Computed values

| crystal | symmetry | system | functional | E_form [eV per atom] | observed |
|---|---|---|---|---|---|
| Na4Al4Ge12Si7 | I-43m, #217 | - | r2SCAN | -0.03 | - |
| Cu3Pd2Au4Te12 | P-31m | - | vdW-DF-cx | -0.08 | - |
| V2O5 | P21/m | no spin | r²SCAN+U+rVV10 | -2.24 | V2O5 (Pmmn): formation enthalpy = -373 kcal/mol (298 K) |
| TiV5C6 | C2/m | - | r2SCAN | -0.61 | - |
| SrGe3Si4 | P-3m1, #164 | - | r2SCAN | -0.16 | - |
| Na2BaGa2O2N2 | P4_2/m, #84 | - | r2SCAN | -1.32 | - |
| TiC2 | C2/c, #15 | - | r2SCAN | 0.04 | - |
| La3Ti2Ge2Si2N11 | P4_2bc, #106 | - | r2SCAN | -1.30 | - |
| Ca2V2O7 | P2_1/c, #14 | - | r²SCAN+U | -2.91 | Ca2V2O7 (P-1): formation enthalpy = -3083 kJ/mol (298 K, Kubaschewski's thermochemical tables) |
| AlSiSe3 | P-31m, #162 | - | r²SCAN+rVV10 | -0.72 | - |
| ZnSiBi2 | I-42d, #122 | - | r²SCAN+rVV10 | 0.22 | - |
| Mg2Ir3Si | P6_3/mmc, #194 | - | r2SCAN | -0.56 | - |